r2SCAN+rVV10 predicts that Rb₂P₂S₆ [Immm] has a volume of 26.6 Å³/atom.

r2SCAN+rVV10 gives Cd₂GeO₄ [Ama2] a volume of 13.0 Å³/atom. Experimentally, Cd2GeO4 (Pnma) has a volume of 13.54 Å³/atom (diffraction).

r2SCAN+rVV10 predicts that InTlBr₄Cl₂ [C2] has a volume of 30.4 Å³/atom.

r²SCAN predicts that PtMg₂Si [P6₃/mmc] has a volume of 16.9 Å³/atom. Experiment gives it a volume of 16.73 Å³/atom (diffraction).

r²SCAN predicts that BaPdSe₂O₆ [C2/m] has a volume of 17.1 Å³/atom.

r²SCAN predicts that Rb₂SbF₅ [Cmcm] has a volume of 18.6 Å³/atom.

r2SCAN+D4 predicts that CuKrBr [P4/nmm] has a volume of 29.4 Å³/atom.

r2SCAN+rVV10 predicts that Pd₃H₄ [Fm3̄m] has a volume of 9.9 Å³/atom.

r²SCAN gives Ba4La2NiO8 [I4/mmm] a volume of 17.6 Å³/atom.

r2SCAN+rVV10 gives RbI5 [Cc] (no spin) a volume of 46.3 Å³/atom.

r2SCAN+rVV10 gives Al₂TeS₂ [Cc] a volume of 24.6 Å³/atom.

HSE06 predicts that Pr₄O₄Se₃ [Amm2] has a volume of 20.5 Å³/atom. In the lab, it shows a volume of 20.11 Å³/atom (293 K, diffraction).

r²SCAN predicts that Tb2ErNi2 [C2/m] has a volume of 22.1 Å³/atom.

r2SCAN+rVV10 gives NbCsO₃ [P1̄] a volume of 19.6 Å³/atom. Measurements on NbCsO3 (P21/c) find a volume of 18.67 Å³/atom (diffraction).

PBE gives MgPt8Ag [C2/m] a volume of 15.7 Å³/atom.

r2SCAN+rVV10 predicts that fluorite CeO₂ has a volume of 13.3 Å³/atom. Experimentally, CeO2 (Fm-3m) has a volume of 13.20 Å³/atom (diffraction).